Simulation summary

Compound	Symmetry	Case	Theory	Remark	Maximum zone-center phonon frequency (no LO-TO splitting) [cm^-1]	expt.
K3NaSe4O10	Pm	on the lattice of K3NaS4O10	GGA-PBEsol	without LO-TO splitting	870	-
rubidium hydrosulfide	Cmcm	at 6 GPa	GGA-PBEsol	without LO-TO splitting	2590	-
Ag3SF	R3	-	SevenNet-0 (machine-learned potential)	without LO-TO splitting	260	-
silicon carbide	I212121	-	GGA-PBEsol	without LO-TO splitting	864	SiC (3-layer polytype, F-43m): highest zone-centre phonon 795 cm⁻¹ (Raman)
Lu3S2	R-3m	-	r²SCAN	without LO-TO splitting	290	-
Tl2CsI3	P-3m1	-	GGA-PBEsol	without LO-TO splitting	82	-
InCu	P63/mmc	uniaxially strained by +3% along [1-100]	LDA	doubtful: the k-mesh, or the interpolation on it, may be too coarse; without LO-TO splitting	266	-
PbSi3CGe3	Amm2	under biaxial strain of +1.5% in the (010) plane	GGA-PBEsol	without LO-TO splitting	632	-
barium titanate	R-3	-	SOGGA	without LO-TO splitting	683	BaTiO3 (P4mm): highest zone-centre phonon 515 cm⁻¹ (single crystal, Raman)
Zr3SiO	Cmcm	-	MACE-MPA-0 (machine-learned potential)	without LO-TO splitting	382	-
Cd4MgS2Te3	R3m	-	PET-MAD-S 1.6 (machine-learned potential)	without LO-TO splitting	360	-
Fr2PdH6	Fm-3m	at 2 GPa	GGA-PBEsol	without LO-TO splitting	1966	-